First-principles data

Fe (Fm-3m)
functional: r2SCAN
Poisson's ratio (Voigt–Reuss–Hill average): 0.253
longitudinal sound velocity vl (polycrystalline): 7.776 km s⁻¹
polycrystalline transverse sound velocity: 4.471 km s⁻¹
θD from elastic constants: 687.8 K
expt.: Fe (Im-3m): longitudinal speed of sound = 5900 m/s (typical value), transverse speed of sound = 3224 m/s (293 K, soft iron), Debye temperature = 470 K (compiled low-temperature limit); Fe (α, Im-3m): Poisson's ratio = 0.29 (298 K)

RbCaCl3 (R3c)
functional: DD-PBE0
calculated max. energy gap near EF: 8.570 eV
calculated ε(lowest unoccupied) − ε(highest occupied): 8.570 eV

Ca2PtGe2 (calcium platinum germanide) (#12)
functional: rMS-RPBEl
N(E) within ~0.4 eV of EF: 0.407 states/eV per atom

EuZnSbF, (100) film, about 8 Å thick, with As for the outermost Sb
functional: HSE06
calculated bandgap energy: 1.24 eV

trirutile MgBi2O6, Cr_Bi center, 1 out of 8
functional: vdW-DF2
remark: doubtful: it includes the strain energy of another functional's geometry
substitutional energy: -3.03 eV

GeSi5 (P-6m2), neutral O interstitial, 48-atom cell, Si-rich
functional: BLYP
remark: doubtful: it includes the strain energy of another functional's geometry
ΔEf: -2.04 eV

Rb2Pd3S4 (rubidium palladium sulfide) (#70), (010) face, slab thickness = 5.4 Å
functional: PBEsol
electron affinity (EA): 3.52 eV

Mg2In3GaO8 (magnesium indium gallium oxide) (#166), Zn_In center, 1 out of 12
functional: HSE06
calculated max. energy gap near EF: 2.780 eV
total magnetic moment per cell: 1 μB
maximum site-projected spin moment: 0.240 μB